DFT results

Formula  Space group  System  measured  Functional  Remark  Result
FePt2Ni  P4/mmm  -0.75% biaxial strain in the (001) plane  -  HISS  -  DOS near E_F (about ±0.2 eV) 0.205 states/eV per atom; spin polarization near E_F -23.39 %; highest spin moment of any atom 3.754 Bohr magnetons
Co2Pt3Ni2  Cm, No. 8  -  -  GGA-PBEsol  -  net magnetization 0.83 μ_B/atom
La2NiCdO6  R3, No. 146  R3 configuration, 43% heteroatomic pairs  -  r²SCAN  -  electron effective mass 1.35 m₀
K2PbCd2Te4  C2/m, No. 12  uniaxial [100] strain of +2%  -  HSE  -  calculated smallest valence-to-conduction band gap at the same k-point 1.842 eV; elastic strain energy 1.452 meV atom⁻¹; uniaxial stress (tension positive) 0.697 GPa
Si5Ge4Sn  Imm2, No. 44  pressurized to 2 GPa  -  r²SCAN  -  cell volume per atom 21.9 Å3/atom
AuCoO2  P63/mmc, No. 194  -2.25% uniaxial deformation along [0001], cell otherwise fixed  -  HISS+SOC  -  calculated smallest valence-to-conduction band gap at the same k-point 2.411 eV
TaTiN  P4/nmm, No. 129  -  -  HSE  doubtful: it includes the strain energy of another functional's geometry  ΔE_f -0.86 eV/atom
Rh5Ge  C2/m, No. 12  pressurized to 9 GPa  -  r²SCAN  -  DOS near E_F (about ±0.2 eV) 1.059 states/eV per atom
Rb2CsNbO4  I-42m, No. 121  -  -  TASK  doubtful  hole effective mass (harmonic mean over directions) 7.221 m₀
Ru4PtGa5  P4/mmm, No. 123  -  -  r²SCAN  -  DOS near E_F (about ±0.2 eV) 0.649 states/eV per atom; G_Hill 83.18 GPa; VRH Young's modulus 221.4 GPa; single-crystal elastic constant C11 301.0 GPa; single-crystal elastic constant C12 190.7 GPa; single-crystal elastic constant C13 163.3 GPa
Ti3Ir  Immm, No. 71  -  -  SevenNet-0 (machine-learned potential)  -  G_Hill 33.38 GPa; VRH Young's modulus 94.01 GPa; relative total energy (Pm-3n phase taken as zero) 47.71 meV atom⁻¹; Poisson's ratio ν_H in the Hill approximation 0.408; longitudinal wave speed c_L in a polycrystal 4.979 km s⁻¹; polycrystalline shear wave velocity 1.962 km s⁻¹
PtCo3Al  Imm2, No. 44  -  -  GGA-PBEsol  -  longitudinal wave speed c_L in a polycrystal 5.434 km s⁻¹; polycrystalline shear wave velocity 2.778 km s⁻¹; Debye temperature derived from elastic moduli 405.1 K
Ag3POSe3  Cm, No. 8  -  -  r²SCAN  -  mean radius of the first coordination shell around the silver site 2.675 Å
HfNb2Mo  Immm  -  -  MACE-MPA-0 (machine-learned potential)  -  cell volume per atom 18.3 Å3/atom
Ca6AlSnO2  Fm-3m, No. 225  -1.5% equibiaxial strain in (001)  -  r²SCAN  -  mass density 3.138 g cm⁻³; mean nearest-neighbor separation 2.588 Å; minimum first-shell distance around Sn 3.362 Å; longest center-to-vertex distance in the Sn coordination polyhedron 3.412 Å; lattice strain perpendicular to the (001) planes 1.445 %
D0c Pt3Al  -  -  -  MACE-MPA-0 (machine-learned potential)  -  cell volume per atom 15.1 Å3/atom
La2Mo4O15  P21/c  -  a = 9.036 Å (X-ray and neutron powder diffraction, on the paper's own axes)  r²SCAN  -  unit-cell parameter a 9.075 Å; b-axis length 12.81 Å; unit-cell parameter c 13.98 Å; mass density 4.833 g cm⁻³; mean nearest-neighbor separation 1.819 Å; lattice parameter β (conventional cell) 130.3 °
Cu7Fe  Fm-3m, No. 225  -  -  MACE-MPA-0 (machine-learned potential)  not the ground state  compression modulus 133 GPa
Hf6VSb2  P-62m, No. 189  applied [1-100]–[0001] shear of +5.4%  -  LDA (VWN)  -  DOS near E_F (about ±0.2 eV) 0.805 states/eV per atom
Ca2MgCu2  Immm, No. 71  -  -  DFT-LDA  -  DOS near E_F (about ±0.2 eV) 0.605 states/eV per atom
CaMnIrGe2  I-4m2, No. 119  -  -  r²SCAN  -  net magnetization 0.58 μ_B/atom
CuAg3Cd2Ge2S2Te6  P1, No. 1  pressurized to 2 GPa  -  r²SCAN  -  calculated band-gap energy 0.39 eV
ZrRhAgSn  F-43m, No. 216  -  -  r2SCAN+SOC  -  DOS near E_F (about ±0.2 eV) 0.233 states/eV per atom
Co6Ni2AgAl6  Fmmm, No. 69  -  -  PET-OMat-S (machine-learned potential)  -  ΔE_f -0.33 eV/atom